Simulation summary

orthorhombic LiTiNO (Pmmn, #59) by r2SCAN (remark: doubtful) → electron effective mass m* 0.91 mₑ
rhombohedral NaScBi2O6 (R3, #146), +3% (0001) biaxial strain by PBEsol (remark: doubtful) → ε(0) 25.8
orthorhombic Ir2NiCoAl4 (Cmmm, #65) by AM05 → N(E) within ~0.2 eV of EF 0.420 states/eV per atom
orthorhombic TaW4Ti (Cmm2, #35) by PBEsol → softest optical mode frequency at q = 0 (negative if unstable) 55.33 cm-1, electron-phonon coupling constant λ 0.830, mean free path of electrons at 300 K 6.644 nm
orthorhombic Rb2PdF3Cl (Amm2, #38) by PET-MAD-S 1.6+D3(BJ) (machine-learned potential) → atomic volume 21.6 Å3/atom
Sc4HfTiIr6 (C2/m), -1% biaxial strain in the (100) plane by r2SCAN → softest optical mode frequency at q = 0 (negative if unstable) 61.05 cm-1
orthorhombic Ti3Mo (Amm2, #38) by HSE06 → N(E) within ~0.2 eV of EF 0.954 states/eV per atom, mean Fermi velocity ⟨vF⟩ 3.221 10⁵ m/s
hexagonal ZrMgSi (P-6m2, #187) by HSE06 → softest optical mode frequency at q = 0 (negative if unstable) 63.04 cm-1
tetragonal PbZn3S4 (I-42m, #121) by PET-MAD-S 1.6 (machine-learned potential) → atomic volume 22.8 Å3/atom
monoclinic Sr4MnPdO6 (C2/m, #12) by optB86b-vdW → magnetic moment 0.32 Bohr magnetons per atom
tetragonal Pd3Ga2 (I4/mmm, #139) by r2SCAN → crystallographic density Dx 10.46 g/cm3, mean NN distance 2.573 angstrom, a-axis length 3.090 angstrom, cell parameter along the c axis 15.25 angstrom, average of the 8 shortest interatomic distances from the Ga site 2.620 angstrom
tetragonal PoGa2S4 (I4/m, #87) by r2SCAN → electron effective mass m* 0.39 mₑ
Mg3HgSe4 (Cmmm) by SevenNet-l3i5 (machine-learned potential) → Hill shear modulus 20.44 GPa, Hill Young's modulus EH 55.20 GPa, Poisson's ratio (Voigt–Reuss–Hill average) 0.350, vL (polycrystal) 4.005 km s⁻¹, transverse acoustic velocity vT in polycrystalline form 1.921 km s⁻¹, Debye temperature ΘD from the average sound velocity 229.2 K
rhombohedral Ba2LaSbO6 (R-3, #148) by PET-OMAD-S (machine-learned potential) → atomic volume 16.2 Å3/atom
Cs3K2AgSb2 (R-3m), -1.5% biaxial strain in the (0001) plane by PET-OMAD-S (machine-learned potential) (remark: without LO-TO splitting) → top zone-centre optical mode 175 cm-1
YTeI (Pmmn) by rev-vdW-DF2 → electron effective mass m* 0.63 mₑ
rhombohedral CdSc2O (R3m, #160) by r2SCAN → N(E) within ~0.2 eV of EF 0.635 states/eV per atom, mean Fermi velocity ⟨vF⟩ 2.886 10⁵ m/s, direction-averaged ωp 3.296 eV, in-plane Drude plasma frequency 3.869 eV, Drude plasma energy ħω_p along the c axis 1.624 eV, direction-averaged resistivity scaling figure of merit (ρ0λ) 17.55 10⁻¹⁶ Ω m²
orthorhombic VMoSi2 (Pmm2, #25) by PET-OMAD-S (machine-learned potential) → softest optical mode frequency at q = 0 (negative if unstable) 155.3 cm-1
hexagonal Rb3AgTe (P63/m, #176) by optB88-vdW (remark: doubtful: it includes the strain energy of another functional's geometry) → ΔHf -0.65 eV per atom
corundum-type In2S3, under +4.5% shear between [0001] and [1-100] by r2SCAN → E_strained − E_unstrained 3.125 meV atom⁻¹, τ_shear 0.989 GPa
rhombohedral NiPt3 (R-3m, #166) by r2SCAN (remark: doubtful) → magnetic moment 0.39 Bohr magnetons per atom
CuAu-ordered CuInS2, +1.5% (110) biaxial strain by BEEF-vdW → E_strained − E_unstrained 1.797 meV atom⁻¹, mean in-plane stress σ∥ (positive = tensile) 0.905 GPa
rhombohedral CuPtF6 (R-3, #148) by PBEsol (remark: without LO-TO splitting) → top zone-centre optical mode 557 cm-1
Ba3Bi4O9 (R32) by PBEsol → hole eff. mass (directional harmonic avg.) 0.474 mₑ
tetragonal Cu2AuAsSe4 (I-42m, #121) by PBEsol → N(E) within ~0.4 eV of EF 0.379 states/eV per atom, Hill shear modulus 19.72 GPa, Hill Young's modulus EH 54.11 GPa, second-order elastic constant C11 89.31 GPa, second-order elastic constant C12 65.94 GPa, second-order elastic constant C13 61.07 GPa
orthorhombic YSc2InN4 (Cmmm, #65), +1% (001) biaxial strain by WC → computed direct band gap 0.774 eV
tetragonal WRuAg2 (I-4m2, #119) by HSE06 → N(E) within ~0.2 eV of EF 0.394 states/eV per atom, mean Fermi velocity ⟨vF⟩ 3.512 10⁵ m/s
cubic Mg6GeO8 (Fm-3m, #225) by HSE06 → computed Eg 6.18 eV
monoclinic PdSiS3 (C2/m, #12) by r2SCAN+rVV10 → ΔHf -0.69 eV per atom
Li2HgSiSe4 (I-4) by OFR2 → ΔHf -0.75 eV per atom
orthorhombic LiHS (Ama2, #40) by r2SCAN → atomic volume 15.7 Å3/atom [experiment: volume = 15.90 Å³/atom (diffraction)]
orthorhombic Tl2PdO2 (Cmc21, #36) by PBEsol (remark: doubtful: the gap is so narrow that the bands may be crossed or inverted) → computed Eg 0.03 eV